DFT results

According to DFT (PBEsol), Ca3MgO4 in Cmmm has a bulk modulus of 123 GPa.
At the rev-vdW-DF2 level, NiC<sub>2</sub>N<sub>2</sub>S<sub>2</sub> in C2/m shows a bulk modulus of 29 GPa. In experiments on it, the bulk modulus is 15.6 GPa (295 K, neutron powder diffraction to 6.7 kbar).
At the MACE-MPA-0 (machine-learned potential) level, CaRhIrSn2 in P4/nmm shows a bulk modulus of 87 GPa.
At the PET-MAD-S 1.6 (machine-learned potential) level, Y2RuF2 in I4/mmm shows a bulk modulus of 117 GPa.
According to PET-OMat-S (machine-learned potential), NiPt3S4 in Fmmm has a bulk modulus of 121 GPa.
According to DFT (PBEsol), Ir<sub>2</sub>Ni<sub>5</sub>Ga in Fmmm has a bulk modulus of 249 GPa.
According to DFT (PBEsol), Co<sub>2</sub>SnGe in P2<sub>1</sub>/c has a bulk modulus of 151 GPa.
At the r2SCAN meta-GGA level, Ga<sub>2</sub>SiSe in I-42d shows a bulk modulus of 65 GPa.
At the PET-OMat-S (machine-learned potential) level, YScSe2 in R3m shows a bulk modulus of 78 GPa.
At the DFT (PBEsol) level, TiZnBi in I4/mmm shows a bulk modulus of 75 GPa.
According to PET-MAD-S 1.6 (machine-learned potential), LaAsP in P2<sub>1</sub>/c has a bulk modulus of 60 GPa.
At the DFT (PBEsol) level, CdZn<sub>3</sub>S<sub>3</sub>Te in Cm shows a bulk modulus of 61 GPa.
At the DFT (PBEsol) level, CaCu2Al in P63/mmc shows a bulk modulus of 59 GPa.
At the r2SCAN meta-GGA level, Mg<sub>4</sub>Zr<sub>4</sub>ZnCd in Cmmm shows a bulk modulus of 69 GPa.
At the DFT (PBEsol) level, RuSnPb<sub>7</sub> in P-6 shows a bulk modulus of 51 GPa.
According to DFT (PBEsol), MgScPd<sub>4</sub>Sn<sub>2</sub> in R-3m has a bulk modulus of 134 GPa.
According to SevenNet-l3i5 (machine-learned potential), BaSrZn6In in P3m1 has a bulk modulus of 37 GPa.
At the DFT (PBEsol) level, Sr2Ca2In2N in I41/amd shows a bulk modulus of 42 GPa.
At the DFT (PBEsol) level, Y<sub>4</sub>Sc<sub>3</sub> in I4/mmm shows a bulk modulus of 46 GPa.
At the PET-MAD-S 1.6+D3(BJ) (machine-learned potential) level, BaInAlTe<sub>4</sub> in P4/nbm shows a bulk modulus of 24 GPa.
At the HISS level, Sc<sub>4</sub>CSe<sub>3</sub> in Cmmm shows a bulk modulus of 102 GPa.
At the DFT (PBEsol) level, ZrTi<sub>2</sub>TaGe<sub>2</sub> in P4mm shows a bulk modulus of 158 GPa.
According to PET-MAD-S 1.6 (machine-learned potential), BeAg2SnTe4 in I-42m has a bulk modulus of 44 GPa.
According to PET-OMat-S (machine-learned potential), Ru4Co3NiAl8 in I4/mmm has a bulk modulus of 184 GPa.